Computed values

HSE06@PBE predicts that GeSiO4 in C2 (-3.6% biaxial strain in the (001) plane, other dimensions held) has a computed Eg (direct) of 6.212 eV. rev-vdW-DF2 gives germanium difluoride in P4₂/mnm, No. 136 a crystal density of 3.866 g/cc, an average nearest-neighbor distance of 2.217 Å, an a of 5.168 Å, a c-axis lattice parameter of 3.559 Å and a minimum distance from Ge to any other atom of 2.217 Å. Experimentally, GeF2 (orthorhombic, P212121) has a density of 3.64 g/cm³ (298 K). SevenNet-0 (machine-learned potential) gives In₂GaAlSe₆ in P6̄m2, No. 187 an average volume per atom of 25.4 Å3/atom. PET-OMat-S+D3(BJ) (machine-learned potential) gives trigonal indium sulfide in P3̄m1, No. 164 (+2% equibiaxial strain in (0001)) an E(ε) − E(0) of 7.430 meV/atom and a mean in-plane stress σ∥ (positive = tensile) of 2.579 GPa. DFT (PBE) gives niccolite (nickel arsenide) (-2.4% equibiaxial strain in (0001)) an average volume per atom of 14.2 Å3/atom. Experiment gives unstrained NiAs (P63/mmc) a volume of 14.07 Å³/atom (diffraction). DFT (PBE) gives Hf2Zr3O10 in I4/mmm (+0.75% biaxial strain in the (001) plane) a (001) out-of-plane strain of -0.256 %. SevenNet-0+D3(BJ) (machine-learned potential) gives CaIrO3-type gallium oxide a ΔEf of -1.73 eV/atom. When Ga2O3 (C2/m) is measured, the formation enthalpy is -1089 kJ/mol (298.15 K). PET-OMat-S (machine-learned potential) predicts that CsCdF₂I in Pmmm, No. 47 (+1% equibiaxial strain in (001)) has an average volume per atom of 28.2 Å3/atom. DFT (PBE) predicts that Ti in Fm-3m has an electronic DOS in a window of about ±0.2 eV centered on the Fermi energy of 1.636 states/eV per atom, an avg. Fermi velocity vF of 3.565 10⁵ m/s, a shear modulus (VRH average) of 34.77 GPa, a VRH Young's modulus of 94.39 GPa, an elastic constant C11 of 132.2 GPa and an elastic constant C12 of 99.37 GPa. Measurements on Ti (P63/mmc) find a shear modulus of 45 GPa (polycrystal, 298 K, commercial purity, grade 1, typical, torsion). Measurements on Ti (hcp, P63/mmc) find a Young's modulus of 116 GPa (293 K). DFT (PBEsol) gives Sr₂TiCoO₆ in P4/mmm, No. 123 (+4.5% [001] uniaxial strain) (remark: doubtful: the k-mesh, or the interpolation on it, may be too coarse) a net magnetization of 0.17 Bohr magnetons per atom. DFT-LDA predicts that an isolated sheet of ZrSSe has a computed Eg of 0.45 eV. DFT (PBEsol) predicts that TiVO₄ in Pmc2₁, No. 26 has a net magnetization of 0.17 Bohr magnetons per atom.